DFT results

Task: estimate the PBEsol result for NaBiSeTe (R3m, rhombohedral).
Answer: volume 29.2 Å³/atom

Task: estimate the PBE result for W$_{2}$S$_{3}$Se (P3m1, trigonal) (under uniaxial strain of +3% in the [11-20] direction, other dimensions fixed).
Answer: conduction-band effective mass 0.42 m0

Task: estimate the LDA result for WCo2Al (P4/mmm).
Answer: formation enthalpy -0.38 eV atom⁻¹

Task: estimate the HSE06+D4+SOC result for Cd$_{2}$SeTe (R-3m, rhombohedral).
Answer: theoretical energy gap 0.00 eV

Q: What does r²SCAN+SOC give for an atomically thin sheet of S$_{2}$Se$_{2}$VW (remark: doubtful)?
A: The workfunction is 5.85 eV.

Task: estimate the PBE result for Y$_{2}$HfSiO$_{7}$ (Cm, monoclinic).
Answer: theoretical energy gap 4.81 eV

Q: What does TASK give for H2CdO2 (P-3m1) (+1% biaxial strain in the (0001) plane)?
A: The theoretical energy gap is 3.47 eV.
Measurements on H2CdO2 (P-3m1) find a band gap of 4.45 eV (nanostructure, 40 nm, optical absorption).

Q: What does MACE-MPA-0 (machine-learned potential) give for Ba$_{2}$ZrNbO$_{6}$ (P4/mmm, tetragonal)?
A: The G$_{Hill}$ is 76.98 GPa, the modulus of elasticity (Hill average) is 197.5 GPa, the Voigt-Reuss-Hill Poisson ratio ν$_{VRH}$ is 0.283, the isotropic aggregate V$_{P}$ is 6.404 km/s, the speed of sound (shear waves, polycrystal) is 3.525 km/s and the elastic Debye temperature θ$_{D}$ is 475.7 K.

Q: What does MEAM (force field) give for PdNi$_{2}$ (Immm, orthorhombic) ((010) plane strained biaxially by +2%)?
A: The volume is 12.6 Å³/atom.

Task: estimate the PBEsol result for HfCoNi$_{2}$Si$_{4}$ (Pm, monoclinic) (external pressure of 20 GPa).
Answer: d$_{max}$ from Si to its first coordination shell 2.688 Å and volume change -9.984 %

Task: estimate the PBE result for V$_{8}$Al$_{2}$C$_{3}$N$_{3}$ (P3m1, trigonal).
Answer: volume 10.5 Å³/atom

Task: estimate the PBE result for B5N4P (R3m) (-4.5% biaxial strain in the (0001) plane).
Answer: lattice parameter a 2.561 Å, length of lattice vector c 34.49 Å, calculated density 3.588 g cm⁻³, nearest-neighbor distance averaged over all atoms 1.589 Å, minimum first-shell distance around N 1.538 Å and d$_{max}$ from N to its first coordination shell 1.586 Å

Task: estimate the PBEsol result for VC (P-6m2, hexagonal) ((0001) plane strained biaxially by -2%).
Answer: out-of-plane strain normal to (0001) 0.967 %

Q: What does PET-OMAD-S (machine-learned potential) give for ZnAl$_{2}$CGe (P3m1, trigonal) (external pressure of 16 GPa)?
A: The volume is 13.3 Å³/atom.

Task: estimate the r2SCAN result for γ-CuBr (F-43m, cubic) ((001) in-plane biaxial strain of +3%, no out-of-plane cell relaxation).
Answer: strain-induced change in total energy 11.85 meV/atom and ⟨σ$_{∥}$⟩ (tension positive) 2.660 GPa

Task: estimate the r2SCAN result for GeBi$_{2}$Te$_{4}$ (R-3m, rhombohedral).
Answer: conduction-band effective mass 0.13 m0